crystal, space group, system, method, remark, result, experimental value
Te2S, #144, -, r²SCAN+rVV10, without spin-orbit coupling, calculated energy gap 0.00 eV, -
YVO4, P21/c, -, r2SCAN, -, atomic volume 12.4 Å3/atom, YVO4 (I41/amd): volume = 13.28 Å³/atom (diffraction)
NbFe4Al7, #123, "double counting: fixed, bands: pbesol, kelvin: 600", PBEsol+DMFT at 600 K with a fixed double counting, -, "smaller of the magnetic-ion shares of the valence and conduction band edge states in DMFT, taken as 0 when no gap exists or a wide band sets it 0.00 %", -
AgNiFeHfO5, Pmn21, -, r²SCAN+U, -, net spin moment 0.00 μ_B/atom, -